[PBEsol] corundum-type dititanium trioxide: formation enthalpy = -3.0 eV/atom; vs experiment: formation enthalpy -1521 kJ/mol (298 K, Kubaschewski thermochemical tables)
[rVV10] monoclinic W3MoSe7Te (Cm), neutral v_Se defect (site 3 of 7), 24-atom cell: average outward breathing displacement of the defect's nearest neighbours = -0.087 Å, largest displacement magnitude among host-lattice atoms = 0.102 Å
[PBEsol] orthorhombic Hf3CN2 (Fmmm): DOS within ~0.4 eV of EF = 0.225 states/eV per atom
[r²SCAN+rVV10] rhombohedral PbSb2Te4 (R-3m), freestanding sheet, 1 layer (remark: doubtful: it includes the strain energy of another functional's geometry): formation enthalpy = -0.2 eV/atom
[PBEsol] monoclinic ordered Zr0.5Ti0.5O2 (P2/c): smallest interatomic separation = 1.918 Å
[SevenNet-0 (machine-learned potential)] monoclinic InGa2Al3N6 (Cm), neutral v_N defect (site 2 of 6), 36-atom cell, from the pure elements: ΔEf = 4.6 eV
[PBE] β-Ga2O3 (C2/m), (100) surface, 18.2 Å film: surface energy = 0.5 J/m²
[PBE] rhombohedral perovskite cesium trichlorogermanate, (11-20) facet, 11.6 Å film: surface energy = 0.1 J/m²
[PBEsol] cubic TaCo2 (Fd-3m): DOS within ~0.4 eV of EF = 1.391 states/eV per atom, spin polarization near the Fermi level = -10.39 %, maximum local spin moment = 0.301 μB
[r²SCAN+D3(BJ)] MgAg2, (001)-oriented film, about 10 Å thick ({0001} on the underlying hexagonal axes), with Sn for the outermost Ag: DOS within ~0.2 eV of EF = 0.326 states/eV per atom
[PET-OMat-S (machine-learned potential)] zinc blende gallium monoarsenide, Sn_As defect, 1 in 16: substitution energy = 1.4 eV
[PBEsol] trigonal Zr8Nb4CN11 (P-3m1): DOS within ~0.4 eV of EF = 0.345 states/eV per atom
[PBE] orthorhombic Zr2VCoH6 (Amm2): a-axis length = 4.430 Å, lattice parameter b = 3.578 Å, lattice parameter c = 10.58 Å, density = 5.907 g cm⁻³, nearest-neighbor distance averaged over all atoms = 1.788 Å, smallest interatomic separation = 1.588 Å
[AM05] LuNbO4 (P2/c), (001) surface, 10.5 Å film: ionization energy = 7.2 eV
[PBE+D3(BJ)] trigonal WVS2Te2 (P3m1), Br_Te defect (next to 3 V), 1 in 8: substitution energy = -0.8 eV
[MACE-MPA-0 (machine-learned potential)] orthorhombic TiTaCo2Si2 (Pmn2_1), (100) facet, 5.5 Å film: surface energy = 2.8 J/m²
[r²SCAN+D3(BJ)] In5Ga3Al2Sb10 (Pm) (remark: doubtful: it includes the strain energy of another functional's geometry): alloy formation enthalpy from the Cm parent compounds Ga4AlSb5 and In4AlSb5 = 9.705 meV atom⁻¹
[SCAN] Bi2OS2, freestanding sheet: ionization energy = 5.5 eV
[PBE] tetragonal Hf2TaNbC4 (P4/mmm): bulk elastic modulus = 277 GPa
[PBEsol] orthorhombic ordered Hf0.5Ti0.5O2 (Pmn2_1), (100) facet, 5.8 Å film: ionization energy = 7.6 eV
[MACE-MPA-0 (machine-learned potential)] wurtzite tin monocarbide, neutral O_i defect, 36-atom cell, Sn-rich: ΔEf = -0.6 eV
[PET-OMAD-S (machine-learned potential)] orthorhombic SnGeSc2In2Se8 (C222): formation enthalpy = -0.8 eV/atom
[PBE] monoclinic La2YScO6 (Cm) (remark: doubtful): hole effective mass mh* harmonically averaged over directions = 2.452 m_0
[PBE] HfZrTi2N4 (I-4m2), V substituting for Ti (site 2 of 2), 1 in 8: a-axis length = 4.432 Å, lattice parameter c = 8.832 Å, ⟨dNN⟩ (dopant site, 6-fold coordination) = 2.200 Å, change in cell volume per atom = -0.232 %
[r2SCAN] Mg2CdO3 (P-3m1), (10-10) surface, 5.4 Å film: ionization energy = 2.7 eV
[PBEsol] orthorhombic indium monobromide (Cmcm), Pb_In defect, 1 in 12: a-axis length = 4.430 Å, lattice parameter b = 11.95 Å, lattice parameter c = 4.543 Å, ⟨dNN⟩ (dopant site, 9-fold coordination) = 3.267 Å, change in cell volume per atom = -1.135 %
[PBEsol] monoclinic Sc4InGa2AlN8 (Cm): alloy formation enthalpy from the Cm parent compounds Sc4In3AlN8 and Sc4Ga3AlN8 = 5.299 meV atom⁻¹
[optB88-vdW] trigonal ordered MoSe0.5Te1.5 (P3m1), As_Te defect (site 3 of 3), 8.33% As: calculated largest eigenvalue gap in the neighborhood of the Fermi level = 0.384 eV, calculated highest occupied to lowest unoccupied eigenvalue gap = 0.000 eV
[r2SCAN] RuNiGe4 (R-3m), (11-20) surface, 6.1 Å film (remark: doubtful: it includes the strain energy of another functional's geometry): surface energy = 1.0 J/m²
[PBEsol] orthorhombic YSc3InN5 (Imm2), (010) facet, 9.2 Å film: surface energy = 1.1 J/m²
[PBE] orthorhombic PdNiGe2 (Pmn2_1): cell volume per atom = 15 Å³ per atom
[vdW-DF] triclinic TiVMo2S8 (P-1): DOS within ~0.4 eV of EF = 0.637 states/eV per atom, spin polarization near the Fermi level = 7.32 %, maximum local spin moment = 1.021 μB